[r2SCAN] tetragonal La2IrIn8 [P4/mmm, tetragonal], (001) biaxial strain, ε = +1.2%: volume = 25.7 Å³ per atom [experiment: unstrained La2IrIn8 (P4/mmm): volume = 24.79 Å³/atom (293 K, diffraction)]
[PBEsol] tetragonal TlInSSe [P4/mmm, tetragonal], (100) biaxial strain, ε = +3.6%: density of states within about 0.2 eV of the Fermi level = 0.540 states/eV per atom, mean Fermi velocity = 6.857 10⁵ m/s
[MACE-MPA-0 (machine-learned potential)] orthorhombic ordered PbZr0.5Ti0.5O3 [Pmm2, orthorhombic], (001) biaxial strain, ε = -1% (remark: doubtful: it relaxed to a cell whose proportions differ from the given one's by over 8%): volume = 14.9 Å³ per atom
[PBE] monoclinic Nb2CrSe4 [C2/m, monoclinic] (remark: doubtful): density of states within about 0.2 eV of the Fermi level = 0.854 states/eV per atom
[PET-OMAD-S (machine-learned potential)] orthorhombic CaZrPd2Pb [Cmmm, orthorhombic]: bulk modulus = 85 GPa
[PBEsol] TiOCl, 2D sheet, +1.2% equibiaxial in-plane strain: mean distance to the nearest neighbour = 2.150 Å, height between the outermost atoms = 4.867 Å, shortest distance from Cl to its first shell of neighbours = 2.410 Å, longest distance from Cl to its first shell of neighbours = 2.410 Å
[PBEsol] orthorhombic Fe4Co2PtNi [Amm2, orthorhombic], under uniaxial strain of -3.6% in the [100] direction: lattice constant a = 2.609 Å, lattice constant b = 5.686 Å, lattice constant c = 12.31 Å, density = 10.82 g/cm³, mean distance to the nearest neighbour = 2.416 Å, shortest distance from Co to its first shell of neighbours = 2.380 Å
[PBEsol] cubic VNiSi [F-43m, cubic]: bulk modulus = 185 GPa
[GW (G₀W₀@PBE)] orthorhombic YAgSTe [Pmm2, orthorhombic]: calculated smallest direct gap = 1.315 eV
[PBEsol] 3C-GeC: calculated band gap = 1.53 eV
[WC] monoclinic RuCo2NiSi8 [P2/m, monoclinic], (100) biaxial strain, ε = -2.4%: calculated band gap = 0.00 eV
[PBEsol] wurtzite CdS [P6_3mc, hexagonal], (11-20) biaxial strain, ε = +2.4%: strain normal to the (11-20) plane = -2.577 %